Simulation summary

Within GW (G0W0@PBE), zinc blende AlSb is found to have a calculated electronic band gap of 1.70 eV. Experimentally, it has a band gap of 1.58 eV (sphalerite, 300 K, indirect).

AlAg (No. 166) was studied in r²SCAN, where its phonon contribution to the basal-plane electrical resistivity at 300 K equals 6.455 μΩ-cm, its c-axis resistivity due to electron-phonon scattering at 300 K equals 7.925 μΩ-cm, its λ equals 0.388 and its 300 K electron mean free path equals 14.35 nm.

Within PBEsol, CdZn₂SSe₂ (No. 119) (remark: doubtful) is found to have an average electronic part of the relative permittivity of 7.232, a lattice thermal conductivity (κ_xx + κ_yy + κ_zz)/3 at 300 K of 6.324 W/m-K, a phonon thermal conductivity perpendicular to the c-axis at 300 K of 6.968 W/m-K, a lattice thermal conductivity (κ_xx + κ_yy + κ_zz)/3 at 300 K with one isotope per element of 6.473 W/m-K and a static refractive index n(0) averaged over directions of 2.689.

InGaN2 (R3m) was studied in GW (G0W0@PBE), where its calculated minimum vertical band gap equals 0.827 eV. Experimentally, In0.5Ga0.5N (alloy, wurtzite, P63mc) has a band gap of 1.75 eV (film, 295 K, optical absorption).

alpha-MoB₂ was studied in PBE, where its volume per atom equals 8.8 Å^3/atom. Experimentally, it has a volume of 8.36 Å³/atom (diffraction).

Within PBEsol, body-centered tetragonal In is found to have an electronic density of states near the Fermi level (within about 0.2 eV) of 0.448 states/eV per atom, a mean Fermi speed of 15.11 10⁵ m/s, a Drude plasma energy ħω_p averaged over directions of 10.72 eV, a basal-plane Drude plasma energy ħω_p of 10.88 eV, an unscreened plasma frequency along c of 10.38 eV and a ρ × λ (directional average) of 6.974 10⁻¹⁶ Ω m². As measured, it has a plasma energy of 10.9 eV (unrestricted Drude plus two-Lorentz fit).

fluorite CaF₂ (+4.5% biaxial strain in the (001) plane) was studied in PBEsol, where its theoretical density equals 3.042 g cm⁻³, its avg. NN distance r_NN equals 2.403 angstrom, its shortest Ca–X distance (X in the first shell) equals 2.403 angstrom, its longest Ca–neighbour distance in the first coordination sphere equals 2.403 angstrom and its perpendicular strain ε_⊥ along the (001) normal equals -2.224 %. Measurements on unstrained CaF2 (Fm-3m) find a density of 3.19 g/cm³ (single crystal).

Within PBE+SOC, TaNbRu₂ (No. 123) is found to have an electronic density of states near the Fermi level (within about 0.2 eV) of 0.856 states/eV per atom and a mean Fermi speed of 4.042 10⁵ m/s.